According to DFT-PBEsol, FePdNi (C2/m) (remark: without LO-TO splitting) has a top optical phonon of 264 cm-1.

At the DFT-PBEsol level, TiPt2Al (P4/mmm) (-3% biaxial strain in the (001) plane) (remark: without LO-TO splitting) shows a top optical phonon of 360 cm-1.

At the DFT (LDA) level, BaMgF$_2$ (R-3m) (remark: without LO-TO splitting) shows a top optical phonon of 381 cm-1.

At the DFT-r2SCAN level, CrSn12 (Im-3) (remark: without LO-TO splitting) shows a top optical phonon of 107 cm-1.

According to DFT-HSE06, AuCuGaAl (F-43m) (remark: without LO-TO splitting) has a top optical phonon of 196 cm-1.

According to DFT-PBEsol, Au$_2$HgSiSTe$_3$ (Cm) (remark: without LO-TO splitting) has a top optical phonon of 479 cm-1.

According to MACE-MPA-0+D3(BJ) (machine-learned potential), AgInGeS4 (I-4, No. 82) (remark: without LO-TO splitting) has a top optical phonon of 375 cm-1.

At the DFT (LDA) level, δ-TiH2 (Fm-3m) (+1% uniaxial strain along [110]) (remark: doubtful: the cells may differ in a second way, such as a distortion that only some of them made, so their differences needn't come from the stated change; without LO-TO splitting) shows a top optical phonon of 1401 cm-1.

According to DFT-r2SCAN, Ni$_4$Zn$_3$ (I4/mmm) (remark: without LO-TO splitting) has a top optical phonon of 280 cm-1.

According to DFT-PBEsol, Y$_2$Zr$_2$Se$_3$S$_3$ (Pm) (remark: without LO-TO splitting) has a top optical phonon of 328 cm-1.

According to DFT-PBEsol, GeSeS (P4/mbm) (remark: without LO-TO splitting) has a top optical phonon of 466 cm-1.

According to DFT-PBEsol, CaGdSeS (P4mm) (remark: not the ground state; without LO-TO splitting) has a top optical phonon of 279 cm-1.

At the PET-MAD-S 1.6 (machine-learned potential) level, HfIrIn$_5$ (P4/mmm) (remark: without LO-TO splitting) shows a top optical phonon of 182 cm-1.

According to PET-OMat-S (machine-learned potential), Sc$_2$PdAl$_4$Ge$_2$ (I4/mmm) (remark: without LO-TO splitting) has a top optical phonon of 334 cm-1.

At the MACE-MPA-0+D3(BJ) (machine-learned potential) level, C$_{10}$H$_8$N$_2$S (P-1) (under 4.5 GPa) (remark: doubtful: it relaxed to a cell whose proportions differ from the given one's by over 8%; without LO-TO splitting) shows a top optical phonon of 3256 cm-1.

According to rVV10, COTe (R3m) (+1% uniaxial strain along [11-20]) (remark: doubtful: the differences between the cells may be largely numerical noise or rounding; without LO-TO splitting) has a top optical phonon of 1875 cm-1.

At the rVV10 level, CIN (Pmmn) (under 1.5 GPa) (remark: without LO-TO splitting) shows a top optical phonon of 2138 cm-1. In the lab, CIN (R3m) at ambient pressure shows a highest zone-centre phonon of 2172 cm⁻¹ (78 K, Raman).

According to PET-OMat-S (machine-learned potential), RhCu$_5$ (C2/m) (remark: without LO-TO splitting) has a top optical phonon of 246 cm-1.

According to DFT-HSE06, RbTlLi2Cd2Te4 (C222) (remark: without LO-TO splitting) has a top optical phonon of 300 cm-1.

According to PET-MAD-S 1.6 (machine-learned potential), BaSrAgSb (F-43m) (remark: without LO-TO splitting) has a top optical phonon of 102 cm-1.

According to DFT-PBEsol, Hf3In (P63/mmc) (remark: without LO-TO splitting) has a top optical phonon of 162 cm-1.

According to HSE06+D3(BJ), LuTaS$_4$ (P2/m) (remark: without LO-TO splitting) has a top optical phonon of 372 cm-1.

At the r²SCAN+D3(BJ) level, C$_8$H$_4$N$_2$Se$_2$ (P2$_1$/c) (under 0.5 GPa) (remark: without LO-TO splitting) shows a top optical phonon of 3218 cm-1.

At the PET-OMat-S (machine-learned potential) level, CaAuAl$_4$Ge$_2$ (R-3m) (remark: without LO-TO splitting) shows a top optical phonon of 285 cm-1.

At the DFT-HSE06 level, Pd2TeSe6 (P-31m) (remark: without LO-TO splitting) shows a top optical phonon of 225 cm-1.

At the DFT-PBEsol level, KInI$_3$ (R3) (remark: without LO-TO splitting) shows a top optical phonon of 120 cm-1.

According to SevenNet-l3i5 (machine-learned potential), Zr$_4$Ti$_4$ZnAg$_3$ (I4mm) (remark: without LO-TO splitting) has a top optical phonon of 205 cm-1.

According to DFT-PBEsol, MoCuCo (P2$_1$/m) (remark: without LO-TO splitting) has a top optical phonon of 277 cm-1.

According to MACE-MPA-0 (machine-learned potential), Ni$_7$Pt$_2$ (P-31m) (remark: without LO-TO splitting) has a top optical phonon of 259 cm-1.

At the DFT-PBEsol level, Y$_2$O$_2$Te (I4/mmm) ((110)-plane biaxial strain: -1%) (remark: without LO-TO splitting) shows a top optical phonon of 530 cm-1.

According to MACE-MPA-0 (machine-learned potential), CoPdSi2 (P21) (remark: without LO-TO splitting) has a top optical phonon of 363 cm-1.

According to PET-OMat-S (machine-learned potential), Ga$_3$In$_4$BN$_8$ (P3m1) (remark: without LO-TO splitting) has a top optical phonon of 1107 cm-1.